Simulation summary

Formula  Symmetry  Case  Functional  ΘD (elastic) [K]  lab value
GeVW  I4mm, No. 107  -  DFT (PBEsol)  375.0  -
D022 Al3Ti  -  P = 1.5 GPa  DFT (PBEsol)  690.6  Al3Ti (I4/mmm) at ambient pressure: Debye temperature = 681 K (single crystal, 295 K, from elastic constants, ultrasonic velocities)
CNb  P-6m2, No. 187  -  DFT (PBEsol)  551.6  CNb (NaCl type, Fm-3m): Debye temperature = 740 K (from elastic constants)
AgAlCu  P3m1, No. 156  -  DFT-LDA  317.4  -
MgPb3Se4  Pm-3m  -  DFT (PBEsol)  226.3  -
PdPtSn2  P-3m1, No. 164  -  DFT (PBEsol)  232.8  -
AlCuRu2  I-4m2, No. 119  -  DFT (PBEsol)  391.8  -
AgLi3  Pm-3m, No. 221  -  PET-OMAD-S (machine-learned potential)  238.6  -
wurtzite HgS  -  -  DFT (PBEsol)  164.8  HgS (phase not stated): Debye temperature = 152 K (calorimetric, extrapolated to 0 K)
AlB2-type B2Sc  P6/mmm, No. 191  -  DFT (PBEsol)  1124  Debye temperature = 550 K (calorimetric, low temperature, acoustic modes only convention, low-temperature heat capacity)
P2Pd2Sr  Fmmm, No. 69  -  DFT (PBEsol)  367.3  P2Pd2Sr (I4/mmm): Debye temperature = 302 K (single crystal, calorimetric, relaxation calorimetry)
calcite-type CCdO3  -  -  DFT (PBEsol)  393.3  -